Task: estimate the DFT-r2SCAN result for lead at the aluminum position (site 1 of 3) in Al4Cu3LiO8 (C2, #5) (site fraction 1/8) (remark: doubtful: it includes the strain energy of another functional's geometry).
Answer: energy of substitution 5.59 eV

Task: estimate the DFT-PBEsol result for the (1 1 0) facet of AlFe3 (Fm-3m, #225) (t_film = 6.0 Å).
Answer: γ_surf 2.50 J/m²

Q: What does DFT-PBE give for Hf4C3N (R-3m, #166)?
A: The calculated bandgap energy is 0.00 eV.

Task: estimate the DFT-PBE result for a (110) film of BiPb (film thickness ~12 Å, {100}-oriented with respect to the parent cubic axes).
Answer: density of states within about 0.2 eV of the Fermi energy 0.611 states/eV per atom

Q: What does PBE+D3 give for beta-MgAgSb (P4/nmm, #129)?
A: The density of states within about 0.2 eV of the Fermi energy is 0.313 states/eV per atom.

Task: estimate the DFT-PBEsol result for Mg6SeSTe4 (C2/m, #12) (remark: doubtful: the cell and its end members may not have kept one structure).
Answer: energy of mixing ΔE_mix (reference states: Mg3SeTe2 and Mg3STe2, both in space group Immm) 0.580 meV per atom

Task: estimate the r2SCAN+D3(BJ) result for WSSe (P-3m1, #164).
Answer: calculated widest band gap in the vicinity of the Fermi level 0.978 eV and calculated energy gap between occupied and unoccupied states 0.978 eV
In the lab, WSSe (P3m1) shows an optical gap of 1.89 eV (film, 1 layer, 4 K, reflectance contrast and photoluminescence).

Task: estimate the DFT-PBE result for the (100) surface of CoCuSi2 (Pmn21) (10.2 Å film).
Answer: γ_surf 1.63 J/m²

Q: What does Tersoff (force field) give for ordered Si0.125Ge0.875 (P-43m, #215)?
A: The average volume per atom is 22.3 A^3/atom.

Task: estimate the DFT-PBEsol result for the (1 0 0) facet of AlFe2B2 MAB phase (t_film = 4.3 Å).
Answer: work function φ 4.78 eV

Q: What does DFT-PBEsol give for silver at the copper position in CuAuYLaO4 (P-6m2, #187) (site fraction 1/6)?
A: The length of lattice vector a is 3.686 Å, the c is 23.25 Å, the mean dopant-site bond length (CN = 2) is 1.988 Å and the volume change per atom is 0.593 %.

Q: What does HSE06@PBE give for SnSSe (P-3m1, #164)?
A: The calculated smallest direct gap is 1.710 eV.

Task: estimate the r2SCAN+D3(BJ) result for P substituting for S (next to 3 Nb) in NbMoSSe3 (P3m1) (1 in 6).
Answer: length of lattice vector a 3.350 Å, c 25.49 Å, mean dopant-site bond length (CN = 3) 2.428 Å and volume change per atom 0.270 %

Task: estimate the DFT-PBEsol result for SnGe2N4 (P21/m).
Answer: average volume per atom 13.7 A^3/atom

Task: estimate the DFT (LDA) result for a (11-20) film of MoC (film thickness ~7 Å).
Answer: density of states within about 0.2 eV of the Fermi energy 0.476 states/eV per atom

Q: What does DFT-PBE give for Ba3N (P63/mcm, #193)?
A: The density of states within about 0.4 eV of the Fermi energy is 0.867 states/eV per atom.

Task: estimate the DFT-PBEsol result for Rb2NiF6 (Fm-3m).
Answer: length of lattice vector a 8.411 Å
Experiment gives Rb2NiF6 (Fm-3m) a = 8.44 Å (cubic).

Q: What does PET-MAD-S 1.6 (machine-learned potential) give for Al5InP2As3Sb (Cm)?
A: The G_Hill is 36.70 GPa, the Young's modulus E in the Hill approximation is 92.59 GPa, the highest Gamma-point phonon wavenumber of the calculated cell is 412.6 1/cm, the energy of mixing ΔE_mix (reference states: In6P2As3Sb and Al6P2As3Sb, both in space group Cm) is 17.07 meV per atom, the Poisson's ratio (Hill) is 0.262 and the hardness (Vickers, empirical estimate) is 5.541 GPa.

Q: What does DFT-PBEsol give for the (11-20) facet of ordered AlP0.5Sb0.5 (P3m1, #156) (t_film = 8.2 Å)?
A: The average distance from each atom to its closest neighbor is 2.416 Å, the slab thickness between the outermost nuclei is 7.288 Å and the closest atom–atom distance is 2.316 Å.

Q: What does DFT-HSE06 give for a sheet of Sn2HfS3Se3 (remark: doubtful)?
A: The E_vac − E_CBM is 5.28 eV.

Q: What does DFT-r2SCAN give for a neutral Ti vacancy (site 3 of 3) in ZrTi3O8 (Cm) (36-atom cell, from the pure elements) (remark: doubtful: it includes the strain energy of another functional's geometry)?
A: The ΔE_f is 16.47 eV.

Task: estimate the PET-OMAD-S (machine-learned potential) result for the (10-10) facet of ZrN (P63/mmc, #194) (t_film = 8.2 Å).
Answer: γ_surf 2.14 J/m²

Task: estimate the DFT-PBEsol result for beta-brass (ZnCu).
Answer: average volume per atom 12.4 A^3/atom
When ZnCu (Pm-3m) is measured, the volume is 12.77 Å³/atom (diffraction).

Task: estimate the PET-OMAD-S+D3(BJ) (machine-learned potential) result for Bi2Sb2Se3Te3 (Cm, #8) (remark: without LO-TO splitting).
Answer: ω_max(Γ) 176 1/cm